Calculated properties

crystal  space group  system  measured  functional  remark  result
Zr2CoPTe2  R-3m  -  -  r2SCAN  -  largest site-resolved magnetic moment 1.63 μB; saturation magnetisation μ_0M_s 0.00 T; unsigned degree of spin polarisation at EF 0.00 %; energy advantage of parallel spin alignment over the best alternative arrangement -31 meV per magnetic atom
GaIr4Sc5  Pmma  -  -  r2SCAN  -  formation energy per atom -1.03 eV per atom
Th11Cs24PoSe36  Cm  -  -  HSEsol  -  density 5.50 g/cm³; formation energy with respect to competing phases 5 meV atom⁻¹
Zr5U4C9  C2/m  -  -  r²SCAN, from the Fermi surface  -  mean intraband plasma frequency 2.13 eV
MoVO5  Pnma  -  -  r2SCAN  -  formation energy per atom -2.27 eV per atom
CrBa4GeS8  Pmc2_1  -  -  r2SCAN  -  incompressibility 36 GPa
rhombohedral Al4C3  -  -  volume 11.42 Å³/atom (diffraction)  r2SCAN  -  V/N 11.4 A^3/atom
GeSi2O6  C2  -  -  HSE06  -  theoretical minimum vertical gap between the valence and conduction bands 6.96 eV
Mn5Ba4Rb2TeO18  R-3m  -  -  r²SCAN+U  the magnetic order is undecided  magnetization M 0.10 Bohr magnetons per atom
Ru3Ta2  I4/mmm  -  -  r2SCAN  -  formation energy per atom -0.30 eV per atom
CuSO4  Pnma  -  -  HSE06  -  theoretical minimum vertical gap between the valence and conduction bands 3.95 eV
Mo2NbNaS6  P-3  -  -  r²SCAN+rVV10  -  V/N 18.4 A^3/atom
Mg3ZnO4  Pmma  -  -  HSE06  -  magnetization M 0.00 Bohr magnetons per atom
YB3C3  Cmme  -  -  r2SCAN  -  formation energy per atom -0.31 eV per atom
ZrMgGd2O6  P2_1/c  -  -  HSE06  -  formation energy per atom -3.40 eV per atom
Pt2PdCo(001) slab  P4/mmm  -  -  r2SCAN  -  γ_surf 1.99 J/m2
Au3Tl4Te4  C2/m  -  -  r²SCAN+rVV10  -  theoretical band-gap energy 0.00 eV
Co3Si  P6_3/mmc  -  -  r2SCAN  -  formation energy per atom -0.14 eV per atom
CuYSb(10-13) slab  P6_3/mmc  -  -  r2SCAN  -  γ_surf 1.14 J/m2
Sr2(AsO4)Cl  Pbcm  carriers: electrons  -  HSE06  -  minimum direct CB1–CB2 splitting near the CBM (HSE06, up to 5 eV) 1.08 eV
V5O9  P-1  -  band gap 0.2 eV  r²SCANh  -  theoretical band-gap energy 1.22 eV
TiAsTe4  Cm  -  -  r²SCAN+D4  -  ⟨γ⟩_Wulff 0.26 J/m2; proportion of the equilibrium particle surface occupied by the dominant facet type 37 %; flatness of the Wulff polyhedron 1.66; elongation of the equilibrium crystal shape 1.42; sphericity of the Wulff shape 0.83; formation energy at a particle size of 5 nm -0.322 eV per atom
TiCu3O4(11-1) slab  P2/m  -  -  r²SCAN+U+rVV10  -  valence band maximum below the vacuum level 5.00 eV
PdCdSm2O6  P2_1/c  -  -  the study of doping limits (r²SCAN, against HSE06's band edges)  -  p-type pinning energy relative to the VBM 1.11 eV; n-type dopability limit below the conduction-band minimum (CBM) 0.92 eV; lesser of the p-type doping limit above EV and the n-type doping limit below EC 0.92 eV
LiNa2Sb(0001) slab  P6_3/mmc  -  -  r²SCAN+rVV10  -  valence band maximum below the vacuum level 2.60 eV
Mn4CoCSb4  I4/m  -  -  r2SCAN  -  magnetization M 1.46 Bohr magnetons per atom
CoFe4  I4/mmm  -  -  r2SCAN  -  magnetization M 2.48 Bohr magnetons per atom
PbSi2O5  P21/c  N on O's site  -  the study of a defect (r²SCAN, against HSE06's band edges)  -  defect formation energy (DFE) with EF at the center of the band gap, under defect-favoring growth conditions 2.65 eV
RuDySi2  Cmcm  neutral Dy vacancy (V(Dy)), under dysprosium-rich conditions  -  r2SCAN  -  energy of formation 4.56 eV
Ba31O31HBr  P1  -  -  r2SCAN  -  V/N 21.5 A^3/atom
epsilon-NiIn  P6/mmm  (20-21) surface, no spin  -  r2SCAN  -  work function 4.35 eV
W2C  P-31m  (21-31) surface  W2C (phase not stated): work function 4.58 eV (Richardson constant 190 A/cm2K2)  r2SCAN  -  work function 4.36 eV